In experiments on ZrSi (phase not stated), the band gap is 0 eV (metallic, no gap). According to DFT (PBE), ZrSi (Cmcm) has a calculated band-gap energy of 0.00 eV.
At the DFT (r2SCAN) level, Na2O (Pn-3m) (at 2 GPa) shows a calculated band-gap energy of 1.08 eV.
As measured, unstrained MoO3 (Pnma) has a band gap of 2.9 eV. According to DFT (LDA), MoO₃ (Pna2₁) (+2.25% [001]/[010] shear strain) has a calculated band-gap energy of 1.53 eV.
According to revPBE, SnGe₂Te₃ (I4/mmm) (at p = 6 GPa) has a calculated band-gap energy of 0.00 eV.
According to DFT (PBEsol), WMoO6 (Pm) (-1.5% biaxial strain in the (001) plane) has a calculated band-gap energy of 1.15 eV.
According to PBE0, RbKBrI (P4/mmm) (+3.6% biaxial strain in the (001) plane) has a calculated band-gap energy of 5.57 eV.
Experimentally, unstrained GeBiSbTe4 (trigonal, R-3m) has a band gap of 0.2 eV. At the r2SCAN+rVV10 level, GeBiSbTe4 (R3m) (-0.5% biaxial strain in the (0001) plane) shows a calculated band-gap energy of 0.28 eV.
At the DFT (PBE) level, LiAgMn₂O₄ (P2/m) (AFM, alternating (001) planes) shows a calculated band-gap energy of 0.22 eV.
According to WC, RuNi (P4/mmm) (+3% [001]/[100] shear strain) has a calculated band-gap energy of 0.00 eV.
According to DFT (LDA), Sc₄InGaN₆ (C2/m) has a calculated band-gap energy of 0.88 eV.
Measurements on MgGeO3 (Pbca) find an optical gap of 5.68 eV (polycrystal, 295 K, diffuse reflectance). At the DFT (r2SCAN) level, MgGeO₃ ilmenite shows a calculated band-gap energy of 4.99 eV.
According to HSE06@PBE, Ge3Si3N8 (Cc) (+2% biaxial strain in the (001) plane) has a calculated band-gap energy of 4.27 eV.